First-principles data

Crystal	Symmetry	Case	Method	Remark	Result	experiment
ordered Hf$_{0.5}$Ti$_{1.5}$Pd	P4mm	-	r2SCAN	-	formation energy from the elements -0.47 eV per atom	-
Al$_8$Cu (110)	I4/mmm	11.9 Å thick	r2SCAN	-	WF 4.49 eV	-
Rh$_5$Sc$_4$Zr	P4/mmm	Ta replacing Zr, 1 in every 4 substituted	PBEsol	-	electronic density of states near the Fermi level (within about 0.4 eV) 0.595 states/eV per atom	-
Sc5Al3N8	R-3m	-	r²SCAN+rVV10+SOC	-	calculated width of the largest electronic gap close to E$_F$ 0.809 eV; calculated E$_{gap}$ (HOMO-LUMO) 0.809 eV	-
BaBr$_2$H	P2/m	-	r2SCAN	doubtful	conduction-band effective mass 0.54 m₀	-
AlC$_2$STi$_4$	P$\bar{6}$m2	-	PBEsol	-	electronic density of states near the Fermi level (within about 0.2 eV) 0.291 states/eV per atom; shear modulus (VRH average) 132.2 GPa; Hill-averaged Young's modulus 312.3 GPa; c$_{11}$ 339.9 GPa; c$_{12}$ 71.71 GPa; c$_{13}$ 84.33 GPa	-
La$_2$MnNiO$_6$	P2$_1$/c	-	HSE06	-	largest single-site spin moment (m$_{max}$) 2.822 μB	La2MnNiO6 (double perovskite): ordered moment 3 μB (ceramic, for Mn, neutron diffraction)
Ca$_2$Cu$_2$Ga (100)	Immm	6.3 Å thick	LDA	-	surface energy σ 1.26 J m⁻²	-
AsNi$_2$Y$_5$	Fmmm	neutral interstitial Y, 32 atoms/cell	PBEsol	-	electronic density of states near the Fermi level (within about 0.4 eV) 0.882 states/eV per atom	-
3R-NbSe2	R3m	S substituting for Se (site 1 of 2), 1 in 32	LDA	doubtful: the cells may differ in a second way, such as a distortion that only some of them made, so their differences needn't come from the stated change	electronic density of states near the Fermi level (within about 0.4 eV) 0.691 states/eV per atom	-
GeMg$_3$Pt$_{12}$	P4/mmm	neutral vacant Pt site (site 3 of 5), 32 atoms/cell	PBEsol	-	average outward movement of the atoms coordinating the defect site -0.017 Å; displacement d$_{max}$ of the most displaced host atom 0.327 Å	-
NbIr3	Pm-3m	-	rev-vdW-DF2	-	electronic density of states near the Fermi level (within about 0.4 eV) 0.437 states/eV per atom	-
Co$_5$Pt$_6$W (010)	Cmmm	11.3 Å thick	EAM (force field)	-	surface energy σ 2.32 J m⁻²	-
OTi$_3$Zn$_2$	P4$_1$32	-	PBEsol	-	electronic density of states near the Fermi level (within about 0.4 eV) 0.816 states/eV per atom	-
Cu2Au2In5Sn3	Fmm2	-	HSE06	-	calculated band gap 0.00 eV	-
Al$_4$Fe$_8$U	C2/m	neutral Al antisite on the Fe site (site 2 of 2), 26 atoms/cell	LDA	doubtful	electronic density of states near the Fermi level (within about 0.4 eV) 1.087 states/eV per atom; spin polarisation near the Fermi level -18.27 %; total spin moment per cell 18.84 μB; largest single-site spin moment (m$_{max}$) 1.951 μB	-
InPd$_2$Zr (110)	P4/mmm	9.6 Å thick	LDA	-	electronic density of states near the Fermi level (within about 0.2 eV) 0.691 states/eV per atom	-
SnZr$_2$	Pnma	neutral vacant Zr site (site 1 of 2), 24 atoms/cell	v2-sregTM	-	electronic density of states near the Fermi level (within about 0.4 eV) 0.892 states/eV per atom	-
TaPd7	C2/m	neutral Pd vacancy (next to 8 Pd and 4 Ta), 32-atom cell	r²SCAN+SOC	-	electronic density of states near the Fermi level (within about 0.4 eV) 0.521 states/eV per atom	-
GeNiZr (10$\bar{1}$0)	P6$_3$mc	7.1 Å thick	PET-OMat-S (machine-learned potential)	-	surface energy σ 2.05 J m⁻²	-
ordered In$_{0.5}$Ga$_{0.5}$N	P$\bar{4}$m2	-	DD-RSH-CAM	-	calculated width of the largest electronic gap close to E$_F$ 1.463 eV; calculated E$_{gap}$ (HOMO-LUMO) 1.463 eV	In0.5Ga0.5N (alloy, wurtzite, P63mc): band gap 1.75 eV (film, 295 K, optical absorption)
Fe$_3$Mn$_2$Pd (010)	C2/m	3.5 Å thick	r2SCAN	-	WF 4.29 eV	-
ordered Hf$_{0.5}$Zr$_{0.25}$Ti$_{0.25}$Se$_2$	P2/m	2D sheet, layer count 2	HSE06+D3	-	calculated minimum vertical band gap 0.814 eV	-
CrMo$_2$N$_2$Ta	P4mm	-	HSE06	doubtful	largest single-site spin moment (m$_{max}$) 2.745 μB	-
monoclinic arsenic telluride	-	Bi replacing Te (site 1 of 3), x_Bi = 8.33%	rVV10	-	a-axis lattice constant 14.13 Å; b lattice parameter 4.183 Å; unit-cell edge length c 10.26 Å; average bond length at the dopant site (3 nearest neighbors) 3.024 Å; per-atom volume change ΔV/V$_0$ -1.097 %	-
bismuth selenobromide	-	neutral vacant Bi site in a sheet, 36 atoms/cell	HSE06	doubtful	valence band maximum below the vacuum level 7.13 eV	-
MoSi2-type AlAu$_2$	I4/mmm	Mn replacing Al, 1 in every 9 substituted	PBEsol	-	energy of substitution 0.87 eV	-
Fe$_4$Pd$_4$Rh (100)	I4/mmm	7.9 Å thick	r2SCAN	-	net spin moment 1.70 μB/atom	-
AsSr$_2$	I4/mmm	Ge replacing As, 1 in every 10 substituted	HSE06	doubtful: it includes the strain energy of another functional's geometry	energy of substitution 1.42 eV	-
IRb$_4$Sn$_2$Te$_9$	Cm	middle impurity pair	r2SCAN	-	a-axis lattice constant 16.82 Å; b lattice parameter 12.71 Å; unit-cell edge length c 12.20 Å; minimum I–I separation 4.304 Å	-
K$_4$P$_2$PdS$_8$	P$\bar{1}$	O replacing S (site 4 of 4), 1 in every 16 substituted	HSE06	-	calculated width of the largest electronic gap close to E$_F$ 2.835 eV; calculated E$_{gap}$ (HOMO-LUMO) 2.835 eV	-
Cu$_3$Pd$_4$Sn$_2$	C2/m	-	r2SCAN	-	a-axis lattice constant 8.286 Å; b lattice parameter 4.064 Å; unit-cell edge length c 8.213 Å	-